{"compound": "orthorhombic MgHg2SeTe2", "space_group": "Immm", "method": "WC", "remark": "doubtful: it includes the strain energy of another functional's geometry", "formation energy [eV/atom]": -0.4}
{"compound": "tetragonal MgGa6Al", "space_group": "P4/mmm", "system": "at a pressure of 5 GPa", "method": "DFT-PBEsol", "volume [Å³/atom]": 16}
{"compound": "cubic TaRuFeIn", "space_group": "F-43m", "method": "DFT-r2SCAN", "formation energy [eV/atom]": -0.1}
{"compound": "tetragonal CaMnRuSi2", "space_group": "I-4m2", "system": "ferromagnetic alignment", "method": "DFT-PBEsol", "density of states within about 0.4 eV of the Fermi level [states/eV per atom]": 0.518, "spin polarisation near the Fermi level [%]": -8.00, "largest spin moment on one atom [μB]": 2.286}
{"compound": "rhombohedral HgIn4P4Se", "space_group": "R3m", "method": "TPSS", "remark": "doubtful: it includes the strain energy of another functional's geometry", "formation energy [eV/atom]": -0.2}
{"compound": "trigonal AuCu5Sn6", "space_group": "P-3m1", "method": "DFT (LDA)", "formation energy [eV/atom]": -0.1}
{"compound": "O3-NaCoO2", "space_group": "R-3m", "method": "PET-MAD-S 1.6+D3(BJ) (machine-learned potential)", "volume [Å³/atom]": 9}
{"compound": "tetragonal LiAgSc2Se4", "space_group": "I-4", "method": "DFT-PBEsol", "lowest optical phonon at the zone centre (negative if imaginary) [cm⁻¹]": 33.84, "mean electronic relative permittivity": 6.375, "long-wavelength refractive index (mean over directions)": 2.525, "birefringence (extraordinary less ordinary index)": -0.006}
{"compound": "orthorhombic TiMnFePt", "space_group": "Pmmm", "system": "-1.2% [001] uniaxial strain", "method": "DFT-PBEsol", "density of states within about 0.2 eV of the Fermi level [states/eV per atom]": 0.887, "mean Fermi velocity [10⁵ m/s]": 2.599, "spin polarisation near the Fermi level [%]": -22.94, "largest spin moment on one atom [μB]": 2.884, "energy relative to the unstrained cell [meV/atom]": 0.875, "uniaxial stress, positive in tension [GPa]": -1.139}
{"compound": "orthorhombic Mg2Gd3In", "space_group": "Cmmm", "method": "MACE-MPA-0 (machine-learned potential)", "remark": "without LO-TO splitting", "highest zone-center phonon [cm-1]": 204}
{"compound": "tetragonal Nb3MoRu2", "space_group": "P4/mmm", "system": "+2% equibiaxial strain in (001)", "method": "DFT-HSE06", "remark": "doubtful", "density of states within about 0.2 eV of the Fermi level [states/eV per atom]": 0.536}
{"compound": "Sc3Y2Ga2N7", "space_group": "R3m", "method": "GW (G0W0@r²SCAN)", "calculated band gap [eV]": 1.0}
{"compound": "rhombohedral LaSn2BiO6", "space_group": "R-3", "system": "+0.5% [11-20] uniaxial strain", "method": "PET-OMAD-S (machine-learned potential)", "volume [Å³/atom]": 16}
{"compound": "orthorhombic MgCd5S6", "space_group": "C222", "method": "PET-OMAD-S (machine-learned potential)", "volume [Å³/atom]": 24}
{"compound": "rhombohedral Ga4Al3As7", "space_group": "R3", "system": "at a pressure of 4 GPa", "method": "DFT-r2SCAN", "hole mass (harmonic mean over directions) [m_e]": 0.206}
{"compound": "rhombohedral Ti5In2N3", "space_group": "R-3m", "method": "PET-OMat-S (machine-learned potential)", "volume [Å³/atom]": 14}
{"compound": "monoclinic PdCd2", "space_group": "C2/m", "method": "MACE-MPA-0 (machine-learned potential)", "shear modulus (Hill average) [GPa]": 22.60, "Young's modulus (Hill average) [GPa]": 61.57, "Poisson's ratio (Hill average)": 0.362, "longitudinal speed of sound in a polycrystal [km/s]": 3.274, "transverse speed of sound in a polycrystal [km/s]": 1.522, "elastic Debye temperature [K]": 191.9}
{"compound": "Fe5CoRh2", "space_group": "I4/mmm", "system": "-0.75% biaxial strain in the (001) plane", "method": "DFT-PBEsol", "density of states within about 0.2 eV of the Fermi level [states/eV per atom]": 0.683, "spin polarisation near the Fermi level [%]": -51.74, "largest spin moment on one atom [μB]": 2.879, "energy relative to the unstrained cell [meV/atom]": 1.318, "mean in-plane stress, positive in tension [GPa]": -2.103}
{"compound": "MgTiZn", "space_group": "P4/nmm", "system": "on the lattice of MgHfZn", "method": "DFT-HSE06", "density of states within about 0.2 eV of the Fermi level [states/eV per atom]": 0.525}
{"compound": "rhombohedral As2Te3", "space_group": "R-3c", "experimental value": "As2Te3 (C2/m): volume 28.45 Å³/atom (diffraction)", "method": "MACE-MPA-0 (machine-learned potential)", "volume [Å³/atom]": 30}
{"compound": "Fe2Pt2Ni3", "space_group": "Cmmm", "method": "DFT-r2SCAN", "magnetic moment [μB/atom]": 1.2}
{"compound": "rhombohedral GaCoF6", "space_group": "R-3", "system": "-1.5% [0001] uniaxial strain", "method": "DFT-PBEsol", "volume [Å³/atom]": 12}
{"compound": "Nd2Co2Al", "space_group": "Immm", "system": "at 10 GPa", "method": "PBEsol+DMFT", "largest lasting moment of a d shell in the paramagnet [μB]": 0.126, "largest instantaneous moment of a d shell [μB]": 1.401, "mass enhancement of the quasiparticles": 1.234}
{"compound": "hexagonal HfCuPb", "space_group": "P63/mmc", "method": "PET-OMat-S (machine-learned potential)", "lowest optical phonon at the zone centre (negative if imaginary) [cm⁻¹]": -74.58}